Calculated properties

With DFT (PBEsol), we obtain for Li2InAlTe4 (I-4) a mean electron effective mass of 0.49 m_e.

Calculations on Sr2CuO3 (Immm) (+2.4% biaxial strain in the (001) plane, other dimensions held) with DFT (r2SCAN) yield a density of states within about 0.2 eV of the Fermi level of 0.115 states/eV per atom, an energy relative to the unstrained cell of 11.44 meV/atom and a mean in-plane stress, positive in tension of 4.945 GPa.

Calculations on β-Co2As2O7 (at 15 gigapascals) with mBJ yield a net magnetic moment of 0.55 μB/atom.

With rev-vdW-DF2, we obtain for B2 RuAl (Pm-3m) (-1.2% uniaxial deformation along [001]) a volume of 13.3 Å³/atom. When unstrained RuAl (Pm-3m) is measured, the volume is 13.39 Å³/atom (diffraction).